Computed values

crystal; symmetry; case; functional; remark; result; experiment
Ti4S5Te3; P3m1; +2.4% uniaxial strain along [11-20], other dimensions held; rVV10; -; "near-Fermi-level density of states (DOS, window half-width ≈ 0.4 eV) 0.592 states/eV per atom; strain-induced change in total energy 3.641 meV per atom; uniaxial stress (+ tensile, − compressive) 2.183 GPa"; -
Ag1 Cs3 Te1; #176; -1.5% uniaxial strain along [0001]; r²SCAN; -; "a-axis length 10.09 Å; unit cell dimension c 5.534 Å; ρ 4.319 g cm⁻³; mean nearest-neighbor separation 3.437 Å; shortest Cs–neighbor distance in the first coordination shell 3.508 Å; first-shell Cs bond distance (max.) 3.941 Å"; -
Ag1 In1 La1 Sr1; #216; -; GGA-PBEsol; -; "near-Fermi-level density of states (DOS, window half-width ≈ 0.2 eV) 0.741 states/eV per atom; average electron speed at the Fermi level 4.048 10⁵ m/s; G_H 17.87 GPa; E_Hill 47.27 GPa; elastic stiffness coefficient c11 57.05 GPa; elastic stiffness coefficient c12 38.01 GPa"; -
K2 Li2 Sn1 Te4; #21; -; rev-vdW-DF2; -; average electron effective mass 0.25 m₀; -
ordered Cd₀.₆Zn₀.₄S; #160; -; Stillinger-Weber (force field); -; volume per atom 23 Å^3/atom; -
Au1 V1; #51; -; HSE; -; K_0 186 GPa; -
tin dioxide; #154; -; DFT-LDA; -; calculated E_g 1.5 eV; SnO2 (P42/mnm): band gap = 3.6 eV (300 K, optical)
C4 Hf1 Nb2 Ta1; #156; -; r²SCAN+rVV10; -; near-Fermi-level density of states (DOS, window half-width ≈ 0.2 eV) 0.467 states/eV per atom; -
LaCo4Al3; R-3m; -; GGA-PBEsol; -; E_form -0.3 eV/atom; -
Cs1 K1 Na1 Sb1; #164; -4.5% uniaxial strain along [11-20]; GGA-PBEsol; without LO-TO splitting; ω_max(Γ) 168 1/cm; -
iridium; #139; -; GGA-PBEsol; -; volume per atom 14 Å^3/atom; Ir (Fm-3m): volume = 14.15 Å³/atom (diffraction)
α-AgGaO2; R-3m; -; r²SCAN; -; K_0 160 GPa; bulk modulus = 169 GPa (3-layer polytype, powder, synchrotron XRD to 9.7 GPa)
Cd3HgTe4; R3m; +2.25% uniaxial strain along [1-100]; Stillinger-Weber (force field); without LO-TO splitting; ω_max(Γ) 201 1/cm; -
double perovskite LiLa₂NbO₆; -; +4.5% shear strain between [001] and [010]; GGA-PBEsol; without LO-TO splitting; ω_max(Γ) 707 1/cm; -
PbCd3Se2Te2; Cm; -; HSE; -; volume per atom 34 Å^3/atom; -
Si1 Ti5; #65; -; PET-OMAD-S (machine-learned potential); -; lowest zone-center optical phonon frequency (negative if imaginary) 154.4 1/cm; -
Ag1 Co2 Sc1; #123; -; SCAN+rVV10; doubtful: it relaxed to a cell whose proportions differ from the given one's by over 8%; volume per atom 15 Å^3/atom; -
Al1 Ge2 La1 Pt1; #107; on the lattice of LaPtGe2Si; r²SCAN+SOC; -; near-Fermi-level density of states (DOS, window half-width ≈ 0.2 eV) 0.351 states/eV per atom; -
Al2 Ru3 W1; #123; +1% biaxial strain in the (100) plane; PET-OMat-S (machine-learned potential); -; lowest zone-center optical phonon frequency (negative if imaginary) 99.60 1/cm; -
O8 P1 Sc2 V1; #119; -; GGA-PBEsol; -; "ω_max(Γ) of the simulation cell 1028 1/cm; mixing energy relative to ScVO₄ and ScPO₄ in the I41/amd structure 6.864 meV per atom; direction-averaged hole mass m_h (harmonic mean) 5.167 m₀; G_H 66.33 GPa; E_Hill 175.0 GPa; isotropic Poisson ratio (VRH) 0.319"; -
N1 Ti3 Zn1; #194; -; r²SCAN; -; near-Fermi-level density of states (DOS, window half-width ≈ 0.2 eV) 0.366 states/eV per atom; -
L12 CrNi₃; #221; -; AM05+SOC; -; "near-Fermi-level density of states (DOS, window half-width ≈ 0.2 eV) 1.196 states/eV per atom; max. atomic spin moment m_s 2.128 μB; max. abs. orbital moment on a single atom 0.013 μB"; -
In3 S1 Se1; #10; -; DFT-LDA; -; "near-Fermi-level density of states (DOS, window half-width ≈ 0.4 eV) 0.279 states/eV per atom; mixing energy relative to In₃Se₂ and In₃S₂ in the R3̄m structure 4.796 meV per atom"; -
S8 Sn1 Ti1 W1 Zr1; #2; -; r²SCAN; -; E_form -1.1 eV/atom; -
Zr3SnO8; Immm; -; GGA-PBEsol; -; K_0 206 GPa; -
ordered K₀.₅Rb₁.₅PtH₂; #115; -1.6% uniaxial strain along [100]; AM05; -; "strain-induced change in total energy 0.599 meV per atom; uniaxial stress (+ tensile, − compressive) -0.415 GPa"; -
Co1 Fe2; #164; -3% biaxial strain in the (0001) plane; DFT-LDA; -; "near-Fermi-level density of states (DOS, window half-width ≈ 0.2 eV) 0.742 states/eV per atom; DOS spin polarization near E_F -13.51 %; max. atomic spin moment m_s 2.571 μB"; -
Ca4Fe; Pm-3m; -; r²SCAN; -; "near-Fermi-level density of states (DOS, window half-width ≈ 0.2 eV) 0.654 states/eV per atom; DOS spin polarization near E_F -12.93 %; max. atomic spin moment m_s 2.824 μB"; -
ordered Ga₀.₅Al₀.₅Te₀.₅S₀.₅; #156; -2.4% biaxial strain in the (0001) plane; r²SCAN+D3(BJ); -; "a-axis length 3.744 Å; unit cell dimension c 8.281 Å; ρ 4.236 g cm⁻³; mean nearest-neighbor separation 2.438 Å; shortest S–neighbor distance in the first coordination shell 2.355 Å; first-shell S bond distance (max.) 2.355 Å"; -
Cs2 F6 Pd1; #164; at 5 GPa; r²SCAN+D3(BJ); -; "lowest zone-center optical phonon frequency (negative if imaginary) 83.16 1/cm; average high-frequency dielectric constant 2.852; n_avg (long-wavelength limit, mean over directions) 1.689; signed birefringence (n_ε − n_ω) -0.029"; -
Pt2 Sc3 Zn1; #123; -; DFT-LDA; -; volume per atom 17 Å^3/atom; -
Ag2 Au4 In1; #8; -; HISS; -; "near-Fermi-level density of states (DOS, window half-width ≈ 0.4 eV) 0.228 states/eV per atom; mixing energy relative to Ag₆In and Au₆In in the C2/m structure -44.97 meV per atom"; -